Calculated properties

- BiSnAsS (space group R3m): hybrid DFT (HSE06) calculated Eg^dir 0.34 eV
- SrB2C8 (space group Pnna): hybrid DFT (HSE06) calculated Eg^dir 0.55 eV, calculated density 2.42 g/cc, energy relative to competing phases 22 meV per atom
- MoO3 (space group R3): hybrid DFT (HSE06) calculated Eg^dir 3.97 eV; vs measured: MoO3 (orthorhombic alpha-MoO3, Pnma): smallest direct gap 3.2 eV (nanostructure, diffuse reflectance spectroscopy)
- Bi2DyO4I (space group P4/mmm): hybrid DFT (HSE06) (remark: 4f levels left out) calculated Eg^dir 2.67 eV
- GaHg2AgTe4 (space group Pmn2_1): hybrid DFT (HSE06) calculated Eg^dir 0.66 eV
- BaGeSi (space group P3m1): DFT (r2SCAN) calculated Eg^dir 0.64 eV
- InCdPS (space group Pmm2): hybrid DFT (HSE06) calculated Eg^dir 1.16 eV
- LiSc(OCN)2(OH)2 (space group Cm): hybrid DFT (HSE06) calculated Eg^dir 5.59 eV, calculated density 1.97 g/cc, energy relative to competing phases 143 meV per atom